## rocksalt PbS, at a pressure of 1 GPa
DFT (r2SCAN) results
cell parameter a: 5.942 Å
density: 7.576 g cm⁻³
mean NN distance: 2.971 Å
distance from lead to the closest atom in its first coordination shell: 2.971 Å
distance from lead to the furthest atom in its first coordination sphere: 2.971 Å
volume change: -1.647 %
experiment: PbS (cubic, Fm-3m) at ambient pressure: density 7.5 g/cm³; PbS (galena, Fm-3m) at ambient pressure: a = 5.936 Å

## Cs4I3Br (Im-3m), at 6 GPa
DFT-PBE results
cell parameter a: 8.392 Å
density: 5.577 g cm⁻³
mean NN distance: 3.634 Å
distance from bromine to the closest atom in its first coordination shell: 3.634 Å
distance from bromine to the furthest atom in its first coordination sphere: 3.634 Å
volume change: -24.64 %

## Ge5SiN8 (Pm), +1% uniaxial strain along [010]
DFT-PBEsol results
cell parameter a: 7.955 Å
length of lattice vector b: 3.085 Å
unit-cell edge length c: 7.973 Å
density: 4.926 g cm⁻³
mean NN distance: 1.811 Å
distance from nitrogen to the closest atom in its first coordination shell: 1.738 Å

## Ni2InSb (P21)
DFT-PBE results
cell parameter a: 4.962 Å
length of lattice vector b: 5.198 Å
unit-cell edge length c: 5.254 Å
density: 8.724 g cm⁻³
mean NN distance: 2.606 Å
lattice angle β of the conventional cell: 96.09 degrees

## AlGaIn₄N₆ (P3m1), uniaxial [112̄0] strain of +1%
DFT (LDA) results
cell parameter a: 3.372 Å
unit-cell edge length c: 16.54 Å
density: 6.481 g cm⁻³
mean NN distance: 2.016 Å
distance from aluminum to the closest atom in its first coordination shell: 1.858 Å
distance from aluminum to the furthest atom in its first coordination sphere: 2.024 Å

## hexagonal LaBr₃
DFT-PBE results
cell parameter a: 8.140 Å
unit-cell edge length c: 4.498 Å
density: 4.872 g cm⁻³
mean NN distance: 3.103 Å
experiment: a = 7.965, c = 4.512 Å, density 5.06 g/cm³

## Ga₂S₂Te (I4₁md), at a pressure of 2 GPa
DFT-PBEsol results
cell parameter a: 6.933 Å
unit-cell edge length c: 9.924 Å
density: 4.612 g cm⁻³
mean NN distance: 2.344 Å
distance from sulfur to the closest atom in its first coordination shell: 2.292 Å
distance from sulfur to the furthest atom in its first coordination sphere: 2.340 Å

## CuPt-ordered AlGaAs₂, uniaxial [0001] strain of -4.5%
DFT-PBEsol results
cell parameter a: 4.064 Å
unit-cell edge length c: 18.81 Å
density: 4.565 g cm⁻³
mean NN distance: 2.414 Å
distance from aluminum to the closest atom in its first coordination shell: 2.408 Å
distance from aluminum to the furthest atom in its first coordination sphere: 2.449 Å

## VNa₅F₉ (Pmc2₁)
PBE+U results
cell parameter a: 7.005 Å
length of lattice vector b: 10.22 Å
unit-cell edge length c: 5.778 Å

## TiBi2FeO6 (C2/m)
DFT-PBEsol results
cell parameter a: 5.642 Å
length of lattice vector b: 5.414 Å
unit-cell edge length c: 7.671 Å
density: 8.755 g cm⁻³
mean NN distance: 2.005 Å
lattice angle β of the conventional cell: 90.42 degrees

## NbRuBa₂O₆ (P4/mmm), ε_biax = +2% in the (001) plane
DFT-PBE results
cell parameter a: 4.184 Å
unit-cell edge length c: 8.018 Å
density: 6.680 g cm⁻³
mean NN distance: 2.191 Å
distance from oxygen to the closest atom in its first coordination shell: 1.950 Å
distance from oxygen to the furthest atom in its first coordination sphere: 2.092 Å

## PtPd2NiSi4 (Pm), +2% uniaxial strain along [010]
DFT-PBEsol results
cell parameter a: 5.422 Å
length of lattice vector b: 3.542 Å
unit-cell edge length c: 5.847 Å
density: 8.561 g cm⁻³
mean NN distance: 2.373 Å
distance from platinum to the closest atom in its first coordination shell: 2.355 Å